Calculated properties

r2SCAN+D3(BJ) gives Ga3AlSe2S2 in #156 a V/N of 22.9 A^3/atom.
optB88-vdW predicts that ZrSi (zirconium monosilicide) in #65 has a V/N of 18.5 A^3/atom. When ZrSi (Cmcm) is measured, the volume is 17.49 Å³/atom (diffraction).
DFT (PBEsol) gives LaCoAlGa in #36 a V/N of 18.1 A^3/atom.
r2SCAN meta-GGA predicts that CaF2-type platinum dialuminide has a V/N of 17.1 A^3/atom. When it is measured, the volume is 17.20 Å³/atom (diffraction).
r2SCAN meta-GGA gives Mo3GaC2 in #194 a V/N of 12.4 A^3/atom.
BLYP+D3 predicts that KClF6 in #166 (+1.6% biaxial strain in the (11-20) plane) has a V/N of 15.0 A^3/atom.
SCAN+rVV10 predicts that FeCo2Ni in P2/m has a V/N of 10.8 A^3/atom.
PET-OMAD-S (machine-learned potential) gives InAl5As4P2 in #156 a V/N of 22.9 A^3/atom.
DFT (PBEsol) gives NbCo2 in #194 (-4.5% biaxial strain in the (10-10) plane) a V/N of 11.6 A^3/atom. As measured, unstrained NbCo2 (Fd-3m) has a volume of 12.95 Å³/atom (diffraction).
DFT (PBEsol) predicts that UAs in Pm-3m has a V/N of 20.5 A^3/atom. In experiments on UAs (Fm-3m), the volume is 23.96 Å³/atom (diffraction).
PET-OMAD-S (machine-learned potential) predicts that Hf3ZrCN2 in #160 (+1.5% uniaxial strain along [11-20]) has a V/N of 13.5 A^3/atom.
HSE06 hybrid DFT gives Na2BePbP2 in #156 (-1% biaxial strain in the (0001) plane) a V/N of 21.5 A^3/atom.
HSE06 hybrid DFT gives Hf2Zr2C3O in R-3m (at 15 GPa) a V/N of 11.8 A^3/atom.
DFT (PBEsol) gives K4CdCl6 in R-3c (-3% biaxial strain in the (0001) plane) a V/N of 26.9 A^3/atom. Experimentally, unstrained K4CdCl6 (R-3c) has a volume of 28.41 Å³/atom (diffraction).
DFT (PBEsol) gives Mn4FeCo3 in #47 a V/N of 11.0 A^3/atom.
SevenNet-0 (machine-learned potential) gives MgTi3Cu4 in #166 a V/N of 14.8 A^3/atom.
DFT (PBEsol) predicts that Cs4Pd2Te3Se in C2/m (Cm order with 0% unlike pairs) has a V/N of 35.2 A^3/atom.
r2SCAN meta-GGA predicts that HfTiSb in #189 has a V/N of 20.1 A^3/atom.
r2SCAN meta-GGA gives La3Pd2Ge4 in #12 a V/N of 23.3 A^3/atom.
DFT (PBEsol) predicts that Ca3Fe2O5I2 in #139 (remark: doubtful) has a V/N of 16.5 A^3/atom.
HSE06 hybrid DFT gives Ti2TaNbCu2Al10 in I4/mmm a V/N of 15.6 A^3/atom.
PET-OMat-S (machine-learned potential) predicts that EuCa6 in #148 (+1.2% biaxial strain in the (0001) plane) has a V/N of 42.9 A^3/atom.
PET-OMat-S (machine-learned potential) predicts that SnZnS2 in #164 has a V/N of 20.8 A^3/atom.
r2SCAN meta-GGA gives SnGeSi7C3 in #8 (-3% biaxial strain in the (001) plane) a V/N of 15.1 A^3/atom.